Calculated properties

compound	symmetry	theory	result	expt.
Cu3TaTe4	P-43m	HSE	theoretical smallest direct band-gap energy Eg,dir 2.32 eV; crystal density 6.70 g/cm^3	-
trigonal Gd2CH2	#164	r²SCAN	magnetic moment per atom 2.80 μ_B/atom	-
SrTa2O6	Cmcm	HSE	theoretical VBM–CBM gap 3.96 eV	SrTa2O6 (Pnma): band gap 4.4 eV (powder, diffuse-reflection absorption spectroscopy)
tetragonal MnBeF4	#88	r2SCAN+U	crystal density 3.95 g/cm^3; energy above the convex hull of competing phases 21 meV/atom	-